[PBE+D3(BJ)] BiSb5S4Te5 in P1, V_{Sb}^× (site 4 of 5), 30-atom supercell, elemental reference states: formation enthalpy = 1.62 eV
[HSE06 hybrid DFT] ordered H2Mg0.5Zn0.5O2 in C2/m, Cu_{Mg}, 1-in-4 replacement: theoretical HOMO-LUMO gap = 4.170 eV, net spin magnetic moment per cell = 1 Bohr magnetons, largest single-site spin moment (m_max) = 0.775 Bohr magnetons
[RPBE] SiC7 in P-42m, biaxially strained by -1% in the (001) plane: theoretical largest spacing between adjacent energy levels near the Fermi level = 2.622 eV, theoretical HOMO-LUMO gap = 2.622 eV
[DFT (PBE)] Sc2O3 in R-3c: cell volume per atom = 12.0 A^3/atom; vs observed: Sc2O3 (Ia-3): volume 11.92 Å³/atom (diffraction)
[DFT (PBE)] CoNi2Si6 in P-3m1, Ni_{Si}^× (next to 1 Co and 3 Ni), 36-atom supercell: electronic DOS in a window of about ±0.4 eV centered on the Fermi energy = 0.275 states/eV per atom
[DFT (PBE)] LiAg2Ga in Fm-3m, (110) face, 4.5 Å slab: average nearest-neighbor distance = 2.740 Å, geometric slab thickness excluding atomic radii = 2.917 Å, minimum nearest-neighbour distance = 2.704 Å
[HSE06@PBE] K2AlF5 (potassium pentafluoroaluminate) in P4/mmm: theoretical band-gap energy = 8.73 eV
[DFT-LDA] Ta2PdSe6 in C2/m, free-standing 2D crystal, 1-layer slab (remark: doubtful: it includes the strain energy of another functional's geometry): E_f = -0.58 eV per atom